Calculated properties

According to DFT (PBEsol), NiPt2Ru3 in #12 has a lowest optical phonon at the zone centre (negative if imaginary) of 107.7 cm⁻¹.

At the LAK level, Sn2MgO3 in Pmn21 (+1% biaxial strain in the (001) plane) shows a hole mass (harmonic mean over directions) of 0.596 m_e and a median energy of the optical transitions of 4.442 eV.

At the SCAN level, CuNiRu in #44 shows a density of states within about 0.2 eV of the Fermi level of 1.338 states/eV per atom and a mean Fermi velocity of 2.218 10⁵ m/s.

At the optB88-vdW level, AgS2TaO7 in Cmcm shows a theoretical smallest direct gap of 2.221 eV.

According to r2SCAN meta-GGA, Ga2CoSr2O6 in #12 has a formation energy of -2.11 eV/atom.

At the HSE06 hybrid DFT level, Mg7CdS6Se2 in #156 shows a theoretical band gap of 3.40 eV.

According to evGW0@r²SCAN, BiO2 in C2/c (+2% biaxial strain in the (001) plane) has a theoretical band gap of 2.34 eV. In experiments on unstrained BiO2 (C2/c), the optical gap is 2.0 eV (at an unstated temperature).

At the PET-OMAD-S (machine-learned potential) level, PbCu2SeS2 in #9 shows a lowest optical phonon at the zone centre (negative if imaginary) of 34.04 cm⁻¹.

According to DFT (PBEsol), AuTa4C2As in #187 (-0.8% (0001) biaxial strain) has a volume of 14.2 Å³/atom.

According to DFT (PBEsol), AlGaIn2N4 in #156 has an elastic constant C33 of 314.7 GPa, an elastic constant C44 of 58.46 GPa, a Poisson's ratio (Hill average) of 0.303, a Vickers hardness (empirical estimate) of 10.84 GPa, a longitudinal speed of sound in a polycrystal of 6.490 km/s and a transverse speed of sound in a polycrystal of 3.450 km/s.

At the DFT-LDA level, InAl5P6 in C222 (remark: doubtful: it includes the strain energy of another functional's geometry) shows a formation energy of -0.56 eV/atom.

At the rev-vdW-DF2 level, PtSn2ZrS8 in #156 (+2% axial strain in the [1-100] direction) shows a theoretical smallest direct gap of 1.112 eV.

According to SevenNet-0 (machine-learned potential), β2-UNa2F6 has a shear modulus (Hill average) of 21.78 GPa, a Young's modulus (Hill average) of 55.90 GPa, an elastic constant C11 of 67.48 GPa, an elastic constant C12 of 31.67 GPa, an elastic constant C13 of 23.27 GPa and an elastic constant C33 of 98.11 GPa.

According to GFN1-xTB (tight binding), In2PAs in #6 (+0.8% (001) biaxial strain) has a volume of 27.5 Å³/atom.

At the rev-vdW-DF2 level, TiCo4Cu in F-43m shows a formation energy of -0.11 eV/atom.

According to DFT (PBEsol), Cu3AgRh2 in #123 has a density of states within about 0.2 eV of the Fermi level of 1.177 states/eV per atom, a spin polarisation near the Fermi level of -16.12 %, a shear modulus (Hill average) of 53.76 GPa, a Young's modulus (Hill average) of 147.1 GPa, an elastic constant C11 of 255.8 GPa and an elastic constant C12 of 134.2 GPa.

At the DFT-LDA level, Ba3V2O6 in I4/mmm shows a density of states within about 0.4 eV of the Fermi level of 0.496 states/eV per atom, a spin polarisation near the Fermi level of 64.66 % and a largest spin moment on one atom of 1.393 μB.

According to r²SCAN+D3(BJ), ZrPt3TeSe7 in #156 (+3% [11-20] uniaxial strain, lateral dimensions fixed) has a mean distance to the nearest neighbour of 2.578 Å, a shortest distance from Se to its first shell of neighbours of 2.520 Å and a longest distance from Se to its first shell of neighbours of 2.714 Å.

According to sX-LDA, HfCs2Br5I in #107 (-2% (110) biaxial strain) has a theoretical band gap of 3.17 eV.

At the HSE06 hybrid DFT level, CsCl-type SrTe in #221 (pressure: 3 GPa) shows a volume of 31.4 Å³/atom.

According to r2SCAN meta-GGA, epsilon-MoO3 (+1.5% [100]/[010] shear strain) (remark: doubtful) has a mean electron effective mass of 1.08 m_e.

At the r2SCAN meta-GGA level, AlAg in #198 shows a theoretical band gap of 0.00 eV.

At the DFT (PBEsol) level, Co3Ir in #44 shows a formation energy of 0.02 eV/atom.

At the SevenNet-0 (machine-learned potential) level, AlGaIn6N6P2 in Cm shows an elastic Debye temperature of 310.1 K.

According to r2SCAN meta-GGA, GaIn3Ag4Ba2 in #115 (+1% axial strain in the [110] direction) has a mean transverse strain of -0.411 %.

According to r2SCAN meta-GGA, RhAgTl2Cl6 in #225 has a volume of 24.8 Å³/atom.

According to evGW0@r²SCAN, C9H8ClNO3 in #2 has a theoretical band gap of 6.01 eV.

According to HSE06+D3(BJ), C14H20MnN2S10 in #2 has a net magnetic moment of 0.11 μB/atom.

According to PET-OMat-S (machine-learned potential), Mg2C in #225 (-1% axial strain in the [111] direction) has an energy relative to the unstrained cell of 0.507 meV/atom and a uniaxial stress, positive in tension of -1.190 GPa.

At the r²SCAN+rVV10 level, ScCoBC in Pmc21 shows a formation energy of -0.39 eV/atom.

At the r²SCAN+D3(BJ) level, TiHfS4 in #12 (remark: doubtful) shows a mean electron effective mass of 0.59 m_e.

At the GLLB-SC level, tetragonal SrHfO3 in I4/mcm (+1.5% uniaxial strain along [110]) (remark: doubtful) shows a hole mass (harmonic mean over directions) of 2.361 m_e.